DFT results

cubic CdF2 / HSE06+D3 / calculated minimum vertical gap between the valence and conduction bands: 5.81 eV; vs measured: smallest direct gap = 8.7 eV
pretulite (O4PSc) / r2SCAN+rVV10 / cohesion energy: 6.42 eV atom⁻¹
stannite Cu2Se4SnZn / B3LYP / average volume per atom: 24.7 Å3/atom; vs measured: volume = 22.93 Å³/atom (diffraction)
Ruddlesden–Popper O7Sr3Ti2 (space group I4/mmm) / RPBE / unit cell dimension a: 3.972 angstrom / lattice parameter c: 20.662 angstrom; vs measured: a = 3.899, c = 20.308 Å (Ruddlesden-Popper n=2)
B2 RuSc (space group Pm-3m) / B3LYP / average volume per atom: 16.7 Å3/atom; vs measured: volume = 16.43 Å³/atom (diffraction)
Cr2GaC (space group P63/mmc) / r2SCAN / bulk modulus: 143 GPa; vs measured: bulk modulus = 188 GPa (MAX phase)
cubic F2Sr, using the r²SCAN-relaxed structure / G0W0 and the Bethe-Salpeter equation, for the lowest exciton, which may be dark or indirect (remark: estimated for the indirect exciton, with the direct one at 9.90 eV) / calculated optical energy gap: 9.78 eV
NbIr (space group P4/mmm) / LAK / formation energy from the elements: -0.63 eV atom⁻¹
IrNa2O3 (space group C2/m) / PBE+D3 (remark: the same as without the splitting, since it is a metal in PBE+D3) / highest Γ-point phonon frequency including LO-TO splitting: 536 1/cm
CoF2 (space group P42/mnm) / r2SCAN0 (remark: in its own antiferromagnetic order) / net spin moment: 0.00 μB per atom
Fe2Ta (space group P63/mmc) / vdW-DF3-opt2 / unit cell dimension a: 4.721 angstrom / lattice parameter c: 7.783 angstrom; vs measured: a = 4.81, c = 7.86 Å (C14)
zero-dimensional perovskite Br6Cs4Pb / LAK (remark: without LO-TO splitting) / maximum zone-center phonon frequency (no LO-TO splitting): 125 1/cm; vs measured: Br6Cs4Pb (R-3c): highest zone-centre phonon = 126 cm⁻¹ (film, Raman spectroscopy)
L12 TaRh3 (space group Pm-3m) / vdW-DF3-opt2 / unit cell dimension a: 3.867 angstrom; vs measured: a = 3.86 Å (L1_2)
garnet-type Al2Co3O12Si3 / vdW-DF-cx / unit cell dimension a: 11.449 angstrom; vs measured: a = 11.46 Å (diffraction)
K2Mo2O7 (space group P-1) / r2SCAN+rVV10 / cohesion energy: 5.35 eV atom⁻¹
K2PdSe10 (space group Pbam) / revTPSS / formation energy from the elements: -0.41 eV atom⁻¹
CdEuGeSe4 (space group Ama2) / BEEF-vdW / unit cell dimension a: 10.952 angstrom / lattice constant b: 10.866 angstrom / lattice parameter c: 6.823 angstrom; vs measured: a = 10.752, b = 10.627, c = 6.674 Å (293 K, X-ray diffraction, on the paper's own axes)
LBO (LiB3O5) (space group Pna21) / vdW-DF-cx / formation energy from the elements: -2.48 eV atom⁻¹; vs measured: formation enthalpy = -1113.7 kcal/mol for Li2B6O10, or -2.683 eV/atom (polycrystal, 298 K, solution calorimetry)
AsPr (space group Fm-3m) / r2SCAN+rVV10 / average volume per atom: 27.9 Å3/atom; vs measured: volume = 26.96 Å³/atom (diffraction)
L12 FeNi3 / LAK / bulk modulus: 175 GPa
karrooite (MgTi2O5) (space group Cmcm), on the r2SCAN structure / LC-ωPBE / calculated minimum vertical gap between the valence and conduction bands: 9.93 eV; vs measured: band gap = 3.6 eV (298 K)
Th2S3 (space group Pnma) / vdW-DF3-opt2 / net spin moment: 0.00 μB per atom
CuGeLa3Se7 (space group P63) / r2SCAN / unit cell dimension a: 10.787 angstrom / lattice parameter c: 6.194 angstrom; vs measured: a = 10.62 Å (hexagonal)
antifluorite K2Te / r2SCAN / calculated minimum vertical gap between the valence and conduction bands: 2.64 eV